Simulation summary

Formula, Space group, Case, expt., Theory, Result
Th2Si3, P6/mmm, -, -, r2SCAN meta-GGA, magnetic moment 0.00 μB/atom
HfSnS₃, #62, -, -, "the study of doping limits (r2SCAN+rVV10, against HSE06's band edges)", n-type Fermi-level limit below EC -0.03 eV; EF − EV at the p-type doping limit 0.04 eV; lesser of the p-type doping limit above EV and the n-type doping limit below EC -0.03 eV
olivine-type Ca₂GeO₄, -, -, -, r2SCAN meta-GGA, ε∞ 3.00; lowest optical phonon frequency at Γ 69 cm^-1; highest Γ-point phonon frequency including LO–TO splitting 810 cm^-1
Ag₈BiGa₇Te₈S₈, #1, -, -, HSEsol, computed bandgap 1.60 eV
Na3SbSe3, P213, -, -, HSE06 hybrid DFT, computed bandgap 2.71 eV
Zn₅SeS₄, #82, -, -, r2SCAN meta-GGA, formation energy per atom -0.95 eV atom⁻¹
Ba5SrO6, C2/m, -, -, r2SCAN meta-GGA, magnetic moment 0.00 μB/atom
Tl2Se3, C2/c, -, -, r2SCAN meta-GGA, magnetic moment 0.00 μB/atom
LiCu₃TiSe₄, #215, -, "band gap 1.86 eV (powder, diffuse reflectance)", HSE06 hybrid DFT, computed bandgap 2.20 eV
La3Pd4, R-3, (14-50) surface, -, r2SCAN meta-GGA, workfunction 3.01 eV
Sr₁₅BiGe₁₆O₄₈, #107, -, -, r2SCAN meta-GGA, magnetic moment 0.00 μB/atom
HfAu₂, #139, -, -, r2SCAN meta-GGA, mass density 17.35 g cm⁻³; energy relative to competing phases -42 meV/atom; cohesive energy 5.01 eV atom⁻¹; DOS(EF) 0.37 per eV per atom
ZrMn₆Ge₆, #191, -, volume 14.27 Å³/atom (diffraction), r2SCAN meta-GGA, volume per atom 14.1 Å3/atom
AgCuInGaTe₄, #82, -, -, r2SCAN+rVV10, computed bandgap 0.17 eV
Ir₃Si₅, #14, point defect Heᵢ, -, "the study of a defect (r2SCAN, against HSE06's band edges)", "mid-gap defect formation energy in the most favourable chemical-potential limit 1.82 eV; formation energy of the interstitial with the Fermi level at midgap, referenced to the pure element 1.82 eV"
Ba₂Pt₃, #64, -, -, r2SCAN meta-GGA, formation energy per atom -0.90 eV atom⁻¹